DFT results

## MoFe2B4 [Immm], -0.75% uniaxial strain along [001]
GGA-PBEsol results
a-axis length: 2.965 Å
unit-cell parameter b: 3.072 Å
unit cell dimension c: 12.41 Å
theoretical density: 7.370 g cm⁻³
mean distance to the closest neighbouring atom: 1.925 Å
shortest Mo–X distance (X in the first shell): 2.325 Å
expt.: MoFe2B4 (Immm): a = 2.984, b = 3.128, c = 12.7 Å (diffraction, on the paper's own axes)

## CrMnTe2 [Pmma], started as Pmma
GGA-PBEsol results
a-axis length: 5.823 Å
unit-cell parameter b: 4.058 Å
unit cell dimension c: 7.114 Å
theoretical density: 7.155 g cm⁻³
mean distance to the closest neighbouring atom: 2.760 Å
shortest Cr nearest-neighbor distance: 2.753 Å

## W2MoSi6 [Fmmm], -1.5% uniaxial strain along [001]
GGA-PBEsol results
a-axis length: 4.534 Å
unit-cell parameter b: 7.840 Å
unit cell dimension c: 13.38 Å
theoretical density: 8.831 g cm⁻³
mean distance to the closest neighbouring atom: 2.576 Å
shortest Mo–X distance (X in the first shell): 2.576 Å

## LaYAl2O6 [R32]
GGA-PBE results
a-axis length: 5.364 Å
unit cell dimension c: 13.01 Å
theoretical density: 5.807 g cm⁻³
mean distance to the closest neighbouring atom: 2.003 Å